Simulation summary

| Compound | Symmetry | System | Method | Remark | Result | measured |
|---|---|---|---|---|---|---|
| intermetallic MgNiZn | Imma | in the unit cell of MgIrZn | SCAN+rVV10 | - | density of states within about 0.2 eV of the Fermi energy 0.413 states/eV per atom | - |
| intermetallic VCrNi8 | P4/m | - | mBEEF | - | density of states within about 0.2 eV of the Fermi energy 1.176 states/eV per atom | - |
| intermetallic TiAl2 | Cmcm | in the unit cell of MoAl2 | r2SCAN | - | density of states within about 0.2 eV of the Fermi energy 0.585 states/eV per atom | - |
| zirconium titanium nickel germanide (ZrTiNi2Ge4) | P4mm | - | LDA | - | density of states within about 0.2 eV of the Fermi energy 0.704 states/eV per atom | - |
| Mg2NbPd3 | P4/mmm | +2% biaxial strain in the (100) plane, other dimensions held | r²SCAN+rVV10 | - | density of states within about 0.2 eV of the Fermi energy 0.417 states/eV per atom | - |
| GeSi5C2 | Pmm2 | under uniaxial strain of +1.2% in the [100] direction | r2SCAN | doubtful: the average over energy may be far from the value at the Fermi level itself, and can even change the other way | density of states within about 0.2 eV of the Fermi energy 0.035 states/eV per atom | - |
| ZrMoSe3Te | P3m1 | +0.5% isotropic strain within the (0001) plane | OFR2 | - | density of states within about 0.2 eV of the Fermi energy 0.358 states/eV per atom | - |
| B20 MnSi | P213 | +2.25% biaxial strain in the (001) plane, other dimensions held | PBEsol | - | density of states within about 0.2 eV of the Fermi energy 0.659 states/eV per atom; spin polarization near the Fermi level -47.09 %; max. atomic spin moment m_s 1.012 μB; strain energy per atom 17.87 meV per atom; average in-plane stress (tensile positive) 10.93 GPa | unstrained MnSi (cubic B20, P213): ordered moment = 0.4 μB (for Mn, 0 K) |
| intermetallic Hf2CuNi3Al2 | P-4m2 | - | r²SCAN-L | - | density of states within about 0.2 eV of the Fermi energy 0.611 states/eV per atom | - |
| ZrAl7 | Fm-3m | - | HSEsol | doubtful | density of states within about 0.2 eV of the Fermi energy 0.482 states/eV per atom | - |
| gold cobalt telluride (AuCoTe2) | P63/mmc | - | BLYP+U | doubtful | density of states within about 0.2 eV of the Fermi energy 0.339 states/eV per atom | - |
| intermetallic Zr2Ta2Au | I4/mmm | - | r²SCAN+D3(BJ)-ATM | - | density of states within about 0.2 eV of the Fermi energy 0.906 states/eV per atom; orientationally averaged unscreened plasma frequency 4.474 eV; ħω_p,ab 4.681 eV; c-axis Drude plasma frequency 4.028 eV; direction-averaged ρλ 10.31 10⁻¹⁶ Ω m²; resistivity–mean free path product in the basal plane 9.509 10⁻¹⁶ Ω m² | - |